Q: What does rev-vdW-DF2 give for Au2ZnGeS4 in I-42m?
A: The softest optical mode frequency at q = 0 (negative if unstable) is -53.56 cm^-1.

Q: What does r2SCAN give for tetragonal BaSr3Br4I4 in I4mm, no. 107?
A: The mean electronic dielectric constant ε_∞ is 3.740, the directionally averaged long-wavelength refractive index is 1.934 and the optical anisotropy Δn (n_e − n_o) is 0.011.

Q: What does HSE06 give for tetragonal BaZn2Sb in P4mm, no. 99?
A: The average DOS within approximately ±0.2 eV of the Fermi level is 0.453 states/eV per atom and the average band velocity magnitude at E_F is 4.611 10⁵ m/s.

Q: What does LDA give for orthorhombic Mg2GaSi in Amm2, no. 38 (uniaxially strained by -2.25% along [100])?
A: The calculated band-gap energy is 0.00 eV.

Task: estimate the SevenNet-l3i5 (machine-learned potential) result for hexagonal YNi3Cu2 in P6/mmm, no. 191 (remark: without LO-TO splitting).
Answer: ω_max(Γ) 296 cm^-1

Q: What does PBEsol give for tetragonal SrCaHf2N4 in P4mm, no. 99 (-0.8% biaxial strain parallel to (001))?
A: The calculated direct band gap is 1.575 eV.

Task: estimate the r2SCAN result for Be4S3O in P-43m.
Answer: lattice parameter a 4.609 Å, density 2.513 g/cc and nearest-neighbor distance averaged over all atoms 1.883 Å

Q: What does r2SCAN give for orthorhombic K3AlP2 in Ibam, no. 72 (+1.6% biaxial strain parallel to (001))?
A: The lattice parameter a is 7.800 Å, the cell length b is 14.33 Å, the c-axis lattice parameter is 6.360 Å, the density is 1.926 g/cc, the nearest-neighbor distance averaged over all atoms is 2.816 Å and the minimum distance from K to its nearest neighbors is 3.180 Å.

Task: estimate the TPSS result for AlCu in Cmcm.
Answer: average DOS within approximately ±0.2 eV of the Fermi level 0.281 states/eV per atom and average band velocity magnitude at E_F 9.739 10⁵ m/s

When unstrained AlSb (F-43m) is measured, the volume is 28.86 Å³/atom (diffraction).
Q: What does r2SCAN give for cubic aluminum antimonide (AlSb) in F-43m, no. 216 (uniaxially strained by +2% along [110])?
A: The atomic volume is 29.8 Å³ per atom.

Task: estimate the PBEsol result for orthorhombic Cs2CdS2 in Ibam, no. 72 (-1.6% biaxial strain parallel to (010)).
Answer: calculated direct band gap 2.502 eV

Q: What does r2SCAN give for orthorhombic Pt2SeS in Fmmm, no. 69?
A: The bulk modulus B_0 is 130 GPa.

Q: What does PBEsol give for rhombohedral CuGePS in R3m, no. 160 ([1-100], [11-20] shear strain component = +3.38%)?
A: The average DOS within approximately ±0.2 eV of the Fermi level is 0.094 states/eV per atom, the strain energy is 2.378 meV/atom and the τ is 1.254 GPa.

Task: estimate the r2SCAN result for cubic Ba2HfZrO6 in Fm-3m, no. 225 (ε_biax = -3% in the (001) plane, all other strains zero) (remark: without LO-TO splitting).
Answer: ω_max(Γ) 902 cm^-1

Q: What does LDA give for trigonal zinc titanium nitride (ZnTiN2) in P3m1, no. 156?
A: The reciprocal of the direction-averaged inverse hole effective mass is 0.407 m₀.

Task: estimate the r2SCAN result for Ba3OSe2 in P-3m1.
Answer: average electron effective mass 0.45 m₀

Q: What does PBEsol give for HfNbZn6 in P4/mmm?
A: The formation enthalpy is -0.18 eV/atom.

Q: What does optB88-vdW give for hexagonal V2CN in P-6m2, no. 187?
A: The formation enthalpy is -0.89 eV/atom.

Task: estimate the MACE-MPA-0 (machine-learned potential) result for rhombohedral Hf4Mo in R-3m, no. 166.
Answer: elastic stiffness c44 40.88 GPa, Poisson's ratio (Hill) 0.334, speed of sound (longitudinal, polycrystalline) 3.904 km s⁻¹, isotropic aggregate V_S 1.948 km s⁻¹ and Debye temperature Θ_D from the average sound velocity 236.3 K

Task: estimate the PET-MAD-S 1.6 (machine-learned potential) result for rhombohedral In2Ga3Al2As7 in R3m, no. 160.
Answer: Voigt–Reuss–Hill shear modulus 34.41 GPa, Hill-averaged Young's modulus 87.11 GPa, elastic stiffness c11 113.0 GPa, elastic stiffness c12 38.76 GPa, elastic stiffness c13 31.77 GPa and elastic stiffness c33 127.7 GPa

Q: What does r2SCAN give for orthorhombic CdZnSSe in Pmn2_1, no. 31?
A: The atomic volume is 24.0 Å³ per atom.

Task: estimate the LDA result for Pb3Sn3Se2Te4 in C2/m.
Answer: formation enthalpy -0.34 eV/atom

Q: What does r2SCAN+rVV10 give for NaMnCl3 in R-3 (+3% biaxial strain in the (11-20) plane, other dimensions held)?
A: The calculated band-gap energy is 3.57 eV.

Task: estimate the r2SCAN result for orthorhombic Cu2ZnTiS2Se2 in Fmm2, no. 42.
Answer: formation enthalpy -0.82 eV/atom

Q: What does HSE06 give for CsCu3SSe in P3m1?
A: The average electron effective mass is 0.47 m₀.

Q: What does MACE-MPA-0 (machine-learned potential) give for rhombohedral Pb5Sn2S5Se2 in R3m, no. 160?
A: The bulk modulus B_0 is 47 GPa.

Q: What does PET-OMAD-S (machine-learned potential) give for Nb2RuMo in Pmmm?
A: The bulk modulus B_0 is 219 GPa.

Q: What does SG4 give for MgAuCu2 in I4/mmm?
A: The calculated band-gap energy is 0.00 eV.

Q: What does LC-ωPBE give for cubic Eu2FeH6 in Fm-3m, no. 225?
A: The atomic volume is 10.8 Å³ per atom.

As measured, CoPt3 (Pm-3m) has an ordered moment of 1.64 μB (Cu3Au type, for Co, atomically ordered).
Task: estimate the PBEsol result for L12 CoPt3.
Answer: average DOS within approximately ±0.4 eV of the Fermi level 1.317 states/eV per atom, spin polarization near the Fermi level -44.14 % and maximum atom-resolved spin moment 1.919 μB

Task: estimate the r2SCAN result for MoO2 in Fm-3m.
Answer: net magnetic moment μ 0.67 μ_B/atom

Q: What does r2SCAN give for tetragonal MgY2Cu in P4mm, no. 99 (with the lattice vectors of MgY2Ag)?
A: The nearest-neighbor distance averaged over all atoms is 3.078 Å and the ⟨d⟩ from the Cu site to its 13 NNs is 3.269 Å.